First-principles data

ScAg2In in Fm-3m, No. 225; GGA-PBE; volume 19.7 Å³/atom [expt.: volume = 18.97 Å³/atom (diffraction)]
MnFeRuSb in F-43m, No. 216; r²SCAN; volume 14.4 Å³/atom
Ba2SrZr3O9 in P63/m; r²SCAN; volume 15.2 Å³/atom
TiFe in Cmmm, No. 65; GGA-PBE; volume 13.1 Å³/atom [expt.: TiFe (Pm-3m): volume = 13.18 Å³/atom (diffraction)]
caesium arsenide in Cmcm, No. 63; r²SCAN; volume 43.9 Å³/atom [expt.: Cs3As (P63cm): volume = 46.77 Å³/atom (293 K, diffraction)]
vacancy-ordered double perovskite cesium hexabromopalladate; r²SCAN+rVV10; volume 32.7 Å³/atom
FeSnF5 in I4, No. 79; r²SCAN; volume 15.6 Å³/atom
Mg2ZnP2 in P-3m1, No. 164; r²SCAN; volume 18.3 Å³/atom